Calculated properties

Q: What does DFT-r2SCAN give for RbTeF5 [Ima2]?
A: The atomic volume is 19.4 Å³ per atom.
As measured, RbTeF5 (Pnma) has a volume of 18.03 Å³/atom (diffraction).

Task: estimate the r2SCAN+U result for Eu₂NiRh [Amm2, orthorhombic].
Answer: divalent-to-trivalent valence transition energy 0.35 eV per ion and (V_divalent − V_trivalent)/V_divalent 14.9 %

Q: What does DFT-r2SCAN give for MnFe6Ga [Fm-3m]?
A: The maximum local magnetic moment is 3.80 μB, the spontaneous magnetization is 1.24 T, the unsigned degree of spin polarisation at E_F is 68 % and the magnetic energy difference ΔE = E_other − E_FM (lowest-energy other order) is -30.4 meV per magnetic atom.

Task: estimate the DFT-r2SCAN result for CaRu₂Zn₃ [P6/mmm, hexagonal].
Answer: E_form -0.13 eV atom⁻¹

Q: What does DFT-r2SCAN give for cubic KCuF₃?
A: The E_form is -2.37 eV atom⁻¹.

Task: estimate the r2SCAN+rVV10 result for Ca4CoO5 [R-3m].
Answer: E_form -2.81 eV atom⁻¹

Task: estimate the DFT-PBE result for Ag2ZnI4 [I-4].
Answer: calculated direct gap E_g^dir 2.00 eV

Task: estimate the DFT-r2SCAN result for RbMn₂RuO₆ [C2/m, monoclinic].
Answer: E_form -1.80 eV atom⁻¹

Q: What does DFT-r2SCAN give for BaPd2Ag2In [Cmmm]?
A: The E_form is -0.44 eV atom⁻¹.

Task: estimate the DFT-HSE06 result for K₄PdPtTe₄ [Pmmm, orthorhombic].
Answer: calculated direct gap E_g^dir 1.83 eV

Task: estimate the G0W0 from r2SCAN (with r2SCAN's spin-orbit coupling added) result for HfNCl [R-3m].
Answer: calculated direct bandgap E_g,dir (G0W0 with SOC) 3.80 eV and calculated offset of the smallest direct gap above the band gap in G0W0 with SOC 0.29 eV

Q: What does DFT-r2SCAN give for CrS [P6₃/mmc, hexagonal]?
A: The atomic volume is 16.0 Å³ per atom.
In experiments on CrS (P63/mmc), the volume is 14.81 Å³/atom (diffraction).

Q: What does DFT-PBE give for Y₅Co₄C₈Cl₂ [Amm2, orthorhombic]?
A: The atomic volume is 15.5 Å³ per atom.

Task: estimate the r2SCAN+rVV10 result for Tl₂AuSbSe₃ [P2₁3, cubic].
Answer: atomic volume 29.7 Å³ per atom

Q: What does DFT-r2SCAN give for Na₂TaWO₆ [I4/mmm, tetragonal]?
A: The E_form is -2.57 eV atom⁻¹.

Task: estimate the DFT-PBE result for KSbS₂ [C2/c, monoclinic].
Answer: magnetization M 0.00 μB per atom

Task: estimate the r2SCAN+rVV10 result for CsAuO [Pnma].
Answer: atomic volume 28.5 Å³ per atom
Experiment gives CsAuO (I4/mmm) a volume of 26.54 Å³/atom (diffraction).

Task: estimate the DFT-PBE result for Zr₂TaB₆ [P6/mmm, hexagonal].
Answer: crystallographic density D_x 8.00 g/cm³, E_compound − E_competing phases 1 meV/atom, cohesive energy 7.36 eV atom⁻¹ and density of states at the Fermi level 0.21 per eV per atom

Task: estimate the DFT-r2SCAN result for Hf₂AgAuIn₂ [P4̄m2, tetragonal].
Answer: atomic volume 22.2 Å³ per atom

Q: What does DFT-r2SCAN give for Ruddlesden–Popper K₂Eu₂Ti₃O₁₀?
A: The crystallographic density D_x is 5.20 g/cm³, the E_compound − E_competing phases is 21 meV/atom, the cohesive energy is 5.93 eV atom⁻¹ and the density of states at the Fermi level is 0.36 per eV per atom.

Task: estimate the DFT-r2SCAN result for ThOF₂ [Pm, monoclinic].
Answer: atomic volume 15.5 Å³ per atom

Task: estimate the DFT-r2SCAN result for TaMn₄Ni [P4/mmm, tetragonal].
Answer: crystallographic density D_x 8.92 g/cm³, cohesive energy 4.36 eV atom⁻¹ and density of states at the Fermi level 0.541 per eV per atom

Task: estimate the r2SCAN+rVV10 result for Na2CaTa2O7 [I4/mmm].
Answer: crystallographic density D_x 5.96 g/cm³ and cohesive energy 6.38 eV atom⁻¹

Q: What does DFT-PBE give for LuCoS [F4̄3m, cubic]?
A: The calculated energy band gap is 0.00 eV.